Calculated properties

Within DFT (r2SCAN), cubic Mn3BiF12 (Im-3m) is found to have a largest on-site spin moment of 3.850 μ_B.
orthorhombic MnSiN2 (manganese silicon nitride) (Pna21) (ferromagnetic (001) planes stacked antiferromagnetically) was studied in DFT (r2SCAN), where its largest on-site spin moment equals 3.933 μ_B and its energy difference ΔE with respect to the ferromagnetically initialised state equals -136.6 meV per Mn atom.
Within PBE+U, rhombohedral Os2VBa4O12 (R-3m) is found to have a largest on-site spin moment of 1.640 μ_B.
Within PBE+U, tetragonal MnS (manganese sulfide) (I-4m2) is found to have a largest on-site spin moment of 4.418 μ_B. As measured, MnS (α, Fm-3m) has an ordered moment of 5 μB (for Mn, low temperature, neutron diffraction).
MnHgSSe (P3m1) (at 2 GPa) was studied in RPBE, where its largest on-site spin moment equals 4.165 μ_B.
Within DFT (r2SCAN), CaMnB3O7 (Cmme) is found to have a largest on-site spin moment of 3.750 μ_B.
Within LAK, TiVO3 (R3c) is found to have a largest on-site spin moment of 2.095 μ_B.
Within DFT (PBEsol), B-gadolinium oxide is found to have a largest on-site spin moment of 6.782 μ_B.
Within DFT (PBE), orthorhombic Al2MnLaMg2 (Cmcm) is found to have a largest on-site spin moment of 3.410 μ_B.
tetragonal AlFeLa2O6 (P4/mmm) (external pressure of 20 GPa) was studied in BLYP (remark: doubtful), where its largest on-site spin moment equals 1.363 μ_B.
MnBi2Te4 (R-3m) (-3% uniaxial strain along [11-20]) was studied in DFT-LDA, where its largest on-site spin moment equals 4.160 μ_B, its E(ε) − E(0) equals 5.008 meV atom⁻¹ and its uniaxial normal stress (compression negative) equals -1.800 GPa. In experiments on unstrained MnBi2Te4 (R-3m), the ordered moment is 4.04 μB (for Mn, 10 K, neutron powder diffraction).
Within PBE+U, rhombohedral FeInBa3O6 (R-3c) is found to have a largest on-site spin moment of 4.250 μ_B.
orthorhombic FeLi2O3 (Cmc21) was studied in LDA+U, where its largest on-site spin moment equals 3.327 μ_B.
L10 FePd (ferromagnetic (110) planes stacked antiferromagnetically) was studied in DFT (PBEsol), where its largest on-site spin moment equals 2.740 μ_B and its relative energy vs. the run started from ferromagnetic order equals 310.5 meV per Fe atom. Experiment gives FePd (P4/mmm) an ordered moment of 3.01 μB (for Fe, extrapolated from room temperature to 0 K, by neutron diffraction).
cubic Pd4LaGd (F-43m) was studied in DFT (PBEsol), where its largest on-site spin moment equals 6.766 μ_B.
K2FeNiF6 (Pbam) was studied in PBE+U, where its largest on-site spin moment equals 3.760 μ_B.